Task: estimate the r2SCAN+D3(BJ) result for Ga<sub>6</sub>P<sub>3</sub>As<sub>2</sub>Sb in Pmm2.
Answer: calculated E<sub>gap</sub> 1.07 eV

Q: What does rVV10 give for ordered Mg<sub>0.5</sub>Cd<sub>0.5</sub>O in R3m (+1.2% equibiaxial strain in (0001))?
A: The calculated E<sub>gap</sub> is 0.63 eV.

Task: estimate the DD-PBE0 result for Al3As2Sb in I-4m2 (+1.5% biaxial strain in the (110) plane).
Answer: calculated E<sub>gap</sub> 1.50 eV

As measured, unstrained SrTiO3 (Pm-3m) has a band gap of 3.1 eV (powder, diffuse reflectance).
Task: estimate the r2SCAN+D3(BJ)-ATM result for SrTiO3 in P21/m (+3% uniaxial strain along [001]).
Answer: calculated E<sub>gap</sub> 4.40 eV

Q: What does r2SCAN+SOC give for Mg<sub>2</sub>Zr<sub>2</sub>Ag in I4/mmm?
A: The calculated E<sub>gap</sub> is 0.00 eV.

Q: What does B3LYP give for Ag<sub>2</sub>ZnGeSeS<sub>3</sub> in Cm?
A: The calculated E<sub>gap</sub> is 1.70 eV.

As measured, Ba3SiO (orthorhombic inverse perovskite, Pnma) has a band gap of 0.62 eV (ceramic, 300 K, diffuse reflectance).
Q: What does HSE give for Ba3SiO in Imma?
A: The calculated E<sub>gap</sub> is 0.38 eV.

Task: estimate the r2SCAN0 result for ordered SrZr<sub>0.5</sub>Ti<sub>0.5</sub>O<sub>3</sub> in C2/m.
Answer: calculated E<sub>gap</sub> 5.26 eV

Q: What does r2SCANh give for Be<sub>3</sub>Zn<sub>2</sub>SeTe<sub>4</sub> in R3m?
A: The calculated E<sub>gap</sub> is 2.28 eV.

Task: estimate the DD-PBE0 result for ordered MgS<sub>0.25</sub>Se<sub>0.75</sub> in Pm-3m (under 12 GPa).
Answer: calculated E<sub>gap</sub> 3.15 eV

Task: estimate the mBEEF result for RbTlPdF<sub>3</sub>Br in Pm (+1% equibiaxial strain in (001)).
Answer: calculated E<sub>gap</sub> 1.97 eV

Task: estimate the HSE result for ordered Cd<sub>0.4</sub>Zn<sub>0.6</sub>S in I-4m2.
Answer: calculated E<sub>gap</sub> 2.67 eV

Q: What does HSE give for B<sub>7</sub>N<sub>4</sub>P<sub>3</sub> in I-4m2 (under 1.5 GPa)?
A: The calculated E<sub>gap</sub> is 1.61 eV.

Q: What does r2SCANh give for Cs<sub>2</sub>NaInBr<sub>4</sub> in P2/m (cell parameters taken from Cs<sub>2</sub>NaInI<sub>4</sub>)?
A: The calculated E<sub>gap</sub> is 4.00 eV.

Task: estimate the DD-r2SCANH result for RbLiCd<sub>3</sub>O<sub>4</sub> in Cm (uniaxially strained by +0.5% along [010]).
Answer: calculated E<sub>gap</sub> 2.87 eV

As measured, MgSiO3 (enstatite, Pbca) has a band gap of 8.8 eV (300 K, normal-incidence specular reflectance).
Task: estimate the HSE result for post-perovskite magnesium metasilicate.
Answer: calculated E<sub>gap</sub> 6.92 eV

Task: estimate the r²SCAN result for TaNbCSe2 in C2/m.
Answer: calculated E<sub>gap</sub> 0.00 eV

In experiments on AuAl (monoclinic B31, P21/m), the band gap is 0 eV (metallic, no gap).
Q: What does r²SCAN give for AuAl in P4/nmm?
A: The calculated E<sub>gap</sub> is 0.00 eV.

Q: What does r²SCAN give for vanadium phosphide in P6<sub>3</sub>/mmc (from an initial WZ structure)?
A: The calculated E<sub>gap</sub> is 0.00 eV.

Task: estimate the HISS result for AgHg<sub>2</sub>InSe<sub>4</sub> in I-42m (-1% equibiaxial strain in (001)).
Answer: calculated E<sub>gap</sub> 0.81 eV

Experimentally, unstrained GaS (layered hexagonal, P63/mmc) has a band gap of 2.52 eV (photoconductivity spectroscopy).
Task: estimate the HSE06+D3 result for β-GaS in P63/mmc (+2.25% shear strain between [1-100] and [11-20]).
Answer: calculated E<sub>gap</sub> 2.45 eV

Experiment gives CrSiTe3 (R-3) a band gap of 0.4 eV (layered rhombohedral R-3, single crystal, 300 K, UV-visible absorption).
Q: What does HISS give for chromium silicon telluride in R-3?
A: The calculated E<sub>gap</sub> is 1.04 eV.

Task: estimate the vdW-DF-C09 result for indium(I) sulfide in Cmcm.
Answer: calculated E<sub>gap</sub> 0.00 eV

Q: What does WC give for AgIn<sub>2</sub>PSe<sub>2</sub> in I-4m2?
A: The calculated E<sub>gap</sub> is 0.00 eV.

Measurements on unstrained BeS (F-43m) find a band gap of 5.5 eV.
Task: estimate the DSH result for B3 beryllium sulphide ((110) in-plane biaxial strain of +2%, no out-of-plane cell relaxation).
Answer: calculated E<sub>gap</sub> 4.63 eV

Q: What does MS-B86bl give for Sr4Au4As3P in Imm2 (-1.5% biaxial strain in the (001) plane)?
A: The calculated E<sub>gap</sub> is 0.29 eV.

Q: What does r2SCANh give for ordered CdAs<sub>0.75</sub>P<sub>1.25</sub> in P2?
A: The calculated E<sub>gap</sub> is 1.38 eV.

Task: estimate the TM result for zinc-blende cobalt mononitride (uniaxially strained by -4.5% along [110]).
Answer: calculated E<sub>gap</sub> 0.00 eV

Q: What does HSE give for ordered AlAgSe<sub>1.5</sub>S<sub>0.5</sub> in Cm (under 2 GPa)?
A: The calculated E<sub>gap</sub> is 1.92 eV.

Task: estimate the HSE12 result for V6CN2 in P312 (on the lattice of Ta6CN2).
Answer: calculated E<sub>gap</sub> 0.00 eV

Task: estimate the TPSS result for Mg<sub>2</sub>Cd<sub>3</sub>HgS<sub>6</sub> in P3m1.
Answer: calculated E<sub>gap</sub> 1.11 eV

Task: estimate the DD-r2SCANH result for GaScIn2N4 in Cm (-1% biaxial strain in the (100) plane).
Answer: calculated E<sub>gap</sub> 2.45 eV